DFT-PBE run on cubic CuRu2 in No. 225 (remark: without LO-TO splitting) finished: highest optical phonon frequency at Γ = 286 cm^-1
DFT (r2SCAN) run on hexagonal HfMoN2 in No. 187, -1% biaxial strain in the (0001) plane (remark: without LO-TO splitting) finished: highest optical phonon frequency at Γ = 514 cm^-1
GFN1-xTB (tight binding) run on Ge (germanium) (remark: without LO-TO splitting) finished: highest optical phonon frequency at Γ = 228 cm^-1 [experimental value: highest zone-centre phonon 300.6 cm⁻¹ (diamond, Raman)]
SevenNet-0 (machine-learned potential) run on AgNiSn2 in P-3m1 (remark: without LO-TO splitting) finished: highest optical phonon frequency at Γ = 181 cm^-1
DFT (LDA) run on monoclinic BaO2STi in No. 6 (remark: without LO-TO splitting) finished: highest optical phonon frequency at Γ = 756 cm^-1
PET-OMat-S (machine-learned potential) run on orthorhombic GeLi6Ni6SnZn2 in No. 42 (remark: without LO-TO splitting) finished: highest optical phonon frequency at Γ = 523 cm^-1
DFT (r2SCAN) run on B1 tantalum monocarbide (remark: without LO-TO splitting) finished: highest optical phonon frequency at Γ = 534 cm^-1
PET-OMAD-S (machine-learned potential) run on MoS6TaW, two-dimensional (2D) nanosheet (remark: without LO-TO splitting) finished: highest optical phonon frequency at Γ = 434 cm^-1
GFN1-xTB (tight binding) run on cubic In4P3Sb in No. 215, +0.8% biaxial strain in the (001) plane (remark: without LO-TO splitting) finished: highest optical phonon frequency at Γ = 323 cm^-1
DFT-PBEsol run on hexagonal MnSe (manganese(II) selenide) in No. 194, at 16 GPa (remark: not the ground state; without LO-TO splitting) finished: highest optical phonon frequency at Γ = 283 cm^-1
DFT-PBEsol run on monoclinic Al2InN6Sc3 in No. 12, on the lattice of Sc3Al2GaN6 (remark: without LO-TO splitting) finished: highest optical phonon frequency at Γ = 669 cm^-1
Tersoff (force field) run on wurtzite gallium(III) arsenide in No. 186 (remark: without LO-TO splitting) finished: highest optical phonon frequency at Γ = 349 cm^-1 [experimental value: GaAs (P63mc): highest zone-centre phonon 267 cm⁻¹ (nanostructure, Raman scattering at room temperature)]